Calculated properties

Task: estimate the PET-MAD-S 1.6+D3(BJ) (machine-learned potential) result for rhombohedral ordered Hg0.5Zn0.5Se0.5Te0.5 [R3m, rhombohedral].
Answer: Hill shear modulus 17.29 GPa, Young's modulus (Voigt–Reuss–Hill average) 46.28 GPa, elastic tensor component C11 69.21 GPa, elastic tensor component C12 31.68 GPa, elastic tensor component C13 35.29 GPa and elastic tensor component C33 92.50 GPa

Experimentally, YTaO4 (P2/c) has a Young's modulus of 182 GPa (film, nanoindentation).
Task: estimate the MACE-MPA-0 (machine-learned potential) result for monoclinic yttrium orthotantalate (YTaO4) [P21/c, monoclinic].
Answer: Hill shear modulus 85.21 GPa, Young's modulus (Voigt–Reuss–Hill average) 220.6 GPa, maximum phonon frequency at Γ (simulation cell) 804.4 cm-1, Poisson's ratio (Voigt–Reuss–Hill average) 0.294, polycrystalline longitudinal elastic wave velocity v_l 6.529 km s⁻¹ and transverse wave speed c_T in a polycrystalline solid 3.526 km s⁻¹

Task: estimate the GFN1-xTB (tight binding) result for cubic ordered Si0.625Ge0.375 [P-43m, cubic].
Answer: Hill shear modulus 41.03 GPa, Young's modulus (Voigt–Reuss–Hill average) 104.9 GPa, mixing enthalpy (reference states: Si and Ge, both in space group Fd-3m) -67.08 meV atom⁻¹, Poisson's ratio (Voigt–Reuss–Hill average) 0.279, Vickers hardness (empirical model) 6.195 GPa and polycrystalline longitudinal elastic wave velocity v_l 6.408 km s⁻¹

Q: What does PET-OMAD-S (machine-learned potential) give for In3Al2As5 [Imm2]?
A: The Hill shear modulus is 28.04 GPa, the Young's modulus (Voigt–Reuss–Hill average) is 72.45 GPa, the Poisson's ratio (Voigt–Reuss–Hill average) is 0.292, the Vickers hardness (empirical model) is 4.235 GPa, the polycrystalline longitudinal elastic wave velocity v_l is 4.390 km s⁻¹ and the transverse wave speed c_T in a polycrystalline solid is 2.381 km s⁻¹.

Q: What does PET-OMat-S (machine-learned potential) give for orthorhombic PtCoCuNi5 [I212121, orthorhombic]?
A: The Hill shear modulus is 82.15 GPa, the Young's modulus (Voigt–Reuss–Hill average) is 216.1 GPa, the maximum phonon frequency at Γ (simulation cell) is 270.6 cm-1, the energy relative to the composition-weighted average of PtCoNi6 and PtCoCu6 in their P4/mmm forms is 12.72 meV atom⁻¹, the Poisson's ratio (Voigt–Reuss–Hill average) is 0.316 and the polycrystalline longitudinal elastic wave velocity v_l is 5.275 km s⁻¹.

Q: What does MACE-MPA-0 (machine-learned potential) give for tetragonal AgTe2Se [I4/mmm, tetragonal]?
A: The Hill shear modulus is 19.71 GPa, the Young's modulus (Voigt–Reuss–Hill average) is 52.29 GPa, the maximum phonon frequency at Γ (simulation cell) is 107.6 cm-1, the Poisson's ratio (Voigt–Reuss–Hill average) is 0.326, the polycrystalline longitudinal elastic wave velocity v_l is 3.317 km s⁻¹ and the transverse wave speed c_T in a polycrystalline solid is 1.684 km s⁻¹.

In the lab, CdSe (P63mc) shows a shear modulus of 15.3 GPa and a Young's modulus of 50 GPa.
Task: estimate the MACE-MPA-0+D3(BJ) (machine-learned potential) result for tetragonal cadmium(II) selenide (CdSe) [P4/nmm, tetragonal].
Answer: Hill shear modulus 9.76 GPa, Young's modulus (Voigt–Reuss–Hill average) 24.95 GPa, elastic tensor component C11 48.01 GPa, elastic tensor component C12 37.24 GPa, elastic tensor component C13 15.82 GPa and elastic tensor component C33 11.19 GPa

Task: estimate the PET-MAD-S 1.6 (machine-learned potential) result for orthorhombic TiMoSi [Ima2, orthorhombic].
Answer: Hill shear modulus 114.5 GPa, Young's modulus (Voigt–Reuss–Hill average) 279.9 GPa and Poisson's ratio (Voigt–Reuss–Hill average) 0.223